DFT results

At the DFT (r2SCAN) level, the (100) surface of YbNi2B2C (space group I4/mmm) (6.9 Å film) shows a calculated bandgap energy of 0.00 eV. Measurements on bulk YbNi2B2C (I4/mmm) find a band gap of 0 eV (a metal, no gap). At the DFT (r2SCAN) level, Sb3AsN4O4 (space group No. 1) shows a CBM effective mass of 0.48 m_e. At the PET-OMAD-S (machine-learned potential) level, a neutral barium-site vacancy (V_{Ba}) in Ba2PdAu3Ga4 (space group No. 115) (30-atom supercell, referenced to the pure elements) shows a defect formation enthalpy ΔHf of 3.04 eV. At the DFT (r2SCAN) level, Bi substituting for Y in Y2V2O7 (space group Fd-3m) (1 in 8) shows a ΔE_sub of 7.02 eV. According to PBEsol+DMFT, Cr12IrRh3 (space group No. 202) has a largest lasting magnetic moment of any d shell in the paramagnetic regime of 0.514 μ_B, a maximum equal-time d-shell moment of 2.092 μ_B and a quasiparticle mass enhancement 1/Z of 1.493. According to hybrid DFT (HSE06), Ta2Mn3Ni (space group No. 194) has a N(E) within ~0.4 eV of EF of 0.594 states/eV per atom. According to TASK, a hafnium-for-titanium substitution (Hf_{Ti}) in TiCoCuAl (space group No. 216) (sublattice concentration 1/8) has a N(E) within ~0.4 eV of EF of 0.673 states/eV per atom. At the HSEsol level, an aluminum-for-tin substitution (Al_{Sn}) (site 1 of 4) in SrY2Sn9 (space group No. 123) (sublattice concentration 1/18) shows a N(E) within ~0.4 eV of EF of 0.394 states/eV per atom. At the DFT (PBEsol) level, the (110) face of HfZr3Pd2 (space group No. 99) (film 7.0 angstroms in thickness) shows a surface energy of 1.98 J/m². According to optB88-vdW, the (0001) surface of Pd3Se2 (space group R32) (7.8 Å film) (remark: doubtful: it includes the strain energy of another functional's geometry) has a surface energy of 1.10 J/m². According to hybrid DFT (HSE06), Ga substituting for Hg in CsRbCdHgSb2 (space group P3m1) (1 in 4) (remark: doubtful: it includes the strain energy of another functional's geometry) has a ΔE_sub of 0.64 eV. At the DFT (PBEsol) level, substitutional gold (Au_{Pt}) in Pt (space group No. 139) (sublattice concentration 1/32) shows a N(E) within ~0.4 eV of EF of 1.056 states/eV per atom. At the PET-MAD-S 1.6 (machine-learned potential) level, TiNb2Si2 (space group No. 127) shows a V/N of 15.6 Å^3/atom. According to DFT (r2SCAN), the (110) surface of ScNi2Zn (space group P4/mmm) (6.6 Å film) has a surface energy of 1.37 J/m². According to GFN1-xTB (tight binding), Ga substituting for Si (site 1 of 4) in Ge5Si4C (space group Imm2) (1 in 20) (remark: doubtful: this method may have relaxed the cell to another structure than the given one) has a N(E) within ~0.4 eV of EF of 0.191 states/eV per atom. At the r2SCAN+rVV10 level, a lead-for-silicon substitution (Pb_{Si}) (site 2 of 2) in SiSe2 (space group No. 14) (sublattice concentration 1/8) shows a lattice parameter a of 6.283 angstrom, a length of lattice vector b of 17.26 angstrom, a lattice constant c of 6.267 angstrom, a ⟨dNN⟩ (dopant site, 4-fold coordination) of 2.647 angstrom and a relative change in volume per atom of 3.162 %. According to hybrid DFT (HSE06), an aluminum-for-zinc substitution (Al_{Zn}) (site 2 of 2) in Cd2ZnTe3 (space group No. 1) (sublattice concentration 1/4) (remark: doubtful: it includes the strain energy of another functional's geometry) has a ΔE_sub of 1.29 eV. According to r2SCAN+D3(BJ), neutral copper in an interstitial position (Cu_{i}) in MgPt3O8 (space group No. 166) (simulation box of 48 atoms) (remark: doubtful) has a total spin moment per cell of 0.998 μ_B and a largest local magnetic moment (spin contribution) of 0.426 μ_B. At the r2SCAN+D3(BJ)-ATM level, an antimony-for-sulfur substitution (Sb_{S}) (site 1 of 3) in In5Ga3Se5S3 (space group No. 156) (sublattice concentration 1/9) shows a total spin moment per cell of 1 μ_B and a largest local magnetic moment (spin contribution) of 0.238 μ_B. According to r2SCAN+SOC, MoPt2Ag (space group No. 123) has a N(E) within ~0.4 eV of EF of 0.549 states/eV per atom. According to SevenNet-l3i5 (machine-learned potential), SrMgPdAg (space group R3m) has a V/N of 25.3 Å^3/atom. At the DFT (PBEsol) level, a neutral oxygen-site vacancy (V_{O}) (next to 2 Zr) in Ba3Zr2TaO9 (space group No. 164) (simulation box of 30 atoms) shows a N(E) within ~0.4 eV of EF of 0.250 states/eV per atom. At the DFT (LDA) level, a bromine-for-sulfur substitution (Br_{S}) (site 3 of 3) in Mg2Pb2S3Se (space group No. 6) (sublattice concentration 1/12) shows a ΔE_sub of 0.68 eV. At the MS-B86bl level, a chromium-for-platinum substitution (Cr_{Pt}) in Cr3Si-type Nb3Pt (sublattice concentration 1/8) shows a N(E) within ~0.4 eV of EF of 0.958 states/eV per atom. According to r2SCAN+D3(BJ), the (001) face of Pd4Ag5 (space group No. 139) (film 6.0 angstroms in thickness) (remark: doubtful: the k-mesh, or the interpolation on it, may be too coarse) has a work function of 4.65 eV. At the TM level, the (100) surface of SrInP (space group P4/nmm) (4.3 Å film) shows a CBM depth below vacuum of 3.26 eV. According to hybrid DFT (HSE06), double perovskite Sr2AlTaO6 (space group No. 225) has a calculated largest gap near EF of 5.274 eV and a calculated electronic gap between occupied and empty levels of 5.274 eV. According to DFT (r2SCAN), Br substituting for O in rock-salt CaO (space group Fm-3m) (1 in 16) has a lattice parameter a of 4.871 angstrom, a ⟨dNN⟩ (dopant site, 6-fold coordination) of 2.662 angstrom and a relative change in volume per atom of 4.872 %. According to DD-PBE0, As substituting for N (next to 3 B) in AlB4N5 (space group Imm2) (1 in 25) has a calculated largest gap near EF of 4.389 eV and a calculated electronic gap between occupied and empty levels of 4.389 eV. At the optB88-vdW level, a cobalt-for-lithium substitution (Co_{Li}) in K2LiAlH6 (space group No. 225) (sublattice concentration 1/4) shows a total spin moment per cell of 2 μ_B and a largest local magnetic moment (spin contribution) of 1.685 μ_B. According to hybrid DFT (HSE06), the (101) face of InTe (space group No. 140) (film 5.4 angstroms in thickness) has a calculated direct band gap of 1.036 eV. As measured, bulk InTe (tetragonal TlSe-type, I4/mcm) has a band gap of 0.4 eV (77 K, scanning tunnelling spectroscopy). At the SCAN level, CsICl6 (space group No. 166) shows a calculated bandgap energy of 2.42 eV.